Computed values

V$_2$Li$_2$SeTe$_3$ (space group P3m1, trigonal), under 4 GPa
functional: PBEsol
lattice constant a: 3.501 Å
lattice constant c: 13.98 Å
density: 6.463 g/cm³
mean distance to the nearest neighbour: 2.612 Å
mean distance from the V site to its 6 nearest neighbours: 2.605 Å

Al5N2P2Sb (space group R3m)
functional: r²SCAN
remark: doubtful
density of states within about 0.2 eV of the Fermi level: 0.203 states/eV per atom

Pt$_4$Pd$_4$Si$_3$Ge (space group I4mm, tetragonal)
functional: PBEsol
lattice constant a: 5.363 Å
lattice constant c: 12.50 Å
density: 12.59 g/cm³
mean distance to the nearest neighbour: 2.359 Å

titanium orthosilicate (TiSiO$_4$) (space group Cmmm, orthorhombic)
functional: LDA
energy of formation: -3.24 eV per atom

ScSeS (space group P$\bar{1}$, triclinic)
functional: r²SCAN
transverse speed of sound in a polycrystal: 2.847 km/s
elastic Debye temperature: 338.9 K

Co$_4$NiRu (space group C2/m, monoclinic), in the unit cell of RuIrCo$_4$
functional: r²SCAN
net moment: 1.66 μB per atom

TlScTe$_3$ (space group Cmc2$_1$, orthorhombic)
functional: r2SCAN+D3(BJ)
energy of formation: -0.75 eV per atom

Y$_4$Sb$_3$S (space group Pmm2, orthorhombic), +1% (100) biaxial strain
functional: r²SCAN
volume: 29.0 Å³ per atom

ZnRbK$_3$P$_2$ (space group R3m, rhombohedral)
functional: HSE06
calculated band gap: 1.56 eV

Sc$_4$GeAsTe$_2$ (space group P2/m, monoclinic)
functional: HSE06
calculated band gap: 0.00 eV

Li$_2$MgSiS$_2$Se$_2$ (space group Pm, monoclinic), Pm chemical order, 58% hetero-pairs
functional: AK13
remark: doubtful
mean electron mass: 0.91 electron masses

Au2HgSiSe4 (space group Pmn21)
functional: r²SCAN
calculated smallest direct gap: 0.948 eV

Sn$_3$S$_2$Se$_2$Te$_2$ (space group P$\bar{3}$m1, trigonal), P3m1 chemical order, 17% hetero-pairs
functional: r2SCAN+D3(BJ)
energy of formation: -0.33 eV per atom

VCsAs$_2$O$_7$ (space group C2, monoclinic), (010) plane strained biaxially by +4.5%, remaining dimensions unchanged
functional: r²SCAN
largest spin moment on one atom: 1.862 μB
energy relative to the unstrained cell: 15.24 meV/atom
mean in-plane stress, positive in tension: 3.020 GPa

BiHgBaCs (space group F$\bar{4}$3m, cubic)
functional: TM
mean electron mass: 0.17 electron masses

Mn$_6$CN$_2$ (space group P$\bar{3}$1m, trigonal), under 15 GPa
functional: HSE06
density of states within about 0.2 eV of the Fermi level: 0.331 states/eV per atom
spin polarisation near the Fermi level: -24.68 %
largest spin moment on one atom: 3.137 μB

ordered Rb$_{0.5}$Li$_{1.5}$S (space group C2/m, monoclinic), +1.5% (100) biaxial strain
functional: HSE06
volume: 21.1 Å³ per atom

NbScBa$_2$O$_6$ (space group Amm2, orthorhombic)
functional: PBEsol
lattice constant a: 8.207 Å
lattice constant b: 5.812 Å
lattice constant c: 5.828 Å
density: 6.075 g/cm³
mean distance to the nearest neighbour: 2.131 Å
shortest distance from Ba to its first shell of neighbours: 2.768 Å

YSc$_2$Se (space group R3m, rhombohedral)
functional: RPA@r2SCAN
energy of formation: -0.83 eV per atom

lanthanum aluminium oxide (LaAlO$_3$) (space group Pm$\bar{3}$m, cubic), in the unit cell of LaGaO$_3$
functional: PBEsol
median energy of the optical transitions: 8.015 eV

USrCa$_2$O$_6$ (space group R$\bar{3}$, rhombohedral)
functional: r²SCAN
lowest optical phonon at the zone centre (negative if imaginary): 125.1 cm⁻¹
mean electronic relative permittivity: 3.682
long-wavelength refractive index (mean over directions): 1.919
birefringence (extraordinary less ordinary index): 0.071

Ga$_2$HgCoSr (space group P4/mmm, tetragonal)
functional: r²SCAN
density: 7.558 g/cm³
mean distance to the nearest neighbour: 2.534 Å
lattice constant a: 4.590 Å
lattice constant c: 5.075 Å
mean distance from the Hg site to its 2 nearest neighbours: 2.538 Å

Ca$_2$GeSe$_4$ (space group Cmmm, orthorhombic), in the unit cell of Ca$_2$SnSe$_4$
functional: HSE06
onset of strong absorption (10 per μm): 1.975 eV
reflectance at 589 nm: 21.65 %
refractive index at 589 nm: 2.592
extinction coefficient at 589 nm: 0.575
refractive index at 193 nm: 2.221
extinction coefficient at 193 nm: 1.986

caesium hexafluorotantalate (CsTaF$_6$) (space group R$\bar{3}$m, rhombohedral)
functional: r²SCAN
onset of strong absorption (10 per μm): 7.255 eV
reflectance at 589 nm: 4.366 %
refractive index at 589 nm: 1.528
extinction coefficient at 589 nm: 0.000
refractive index at 193 nm: 1.815
extinction coefficient at 193 nm: 0.000

C$_6$H$_8$Cl$_6$Cu$_2$N$_4$ (space group P$\bar{1}$, triclinic)
functional: rVV10
remark: not the ground state
volume: 13.0 Å³ per atom
measured: volume 13.16 Å³/atom (293 K, diffraction)

MnNi5Ga4 (space group P4/mmm)
functional: WC
net moment: 0.43 μB per atom

Ti$_4$SrBa$_5$O$_{14}$ (space group Amm2, orthorhombic), under 3 GPa
functional: r²SCAN
calculated band gap: 2.36 eV

TaLuSe$_4$ (space group P2/c, monoclinic), under 2 GPa
functional: AM05
calculated smallest direct gap: 0.484 eV

Al$_4$AgIrSc$_2$ (space group Amm2, orthorhombic), -1% (010) biaxial strain
functional: MACE-MPA-0 (machine-learned potential)
volume: 17.4 Å³ per atom

Co$_4$Y$_3$As$_4$ (space group Immm, orthorhombic)
functional: PBEsol
elastic Debye temperature: 396.2 K

Sn$_2$TaZr$_3$ (space group P$\bar{3}$m1, trigonal)
functional: PET-OMAD-S (machine-learned potential)
bulk modulus: 122 GPa

CrW$_3$O$_{12}$ (space group Cm, monoclinic)
functional: PBEsol
remark: doubtful: the cells may differ in a second way, such as a distortion that only some of them made, so their differences needn't come from the stated change
hole mass (harmonic mean over directions): 1.674 m_e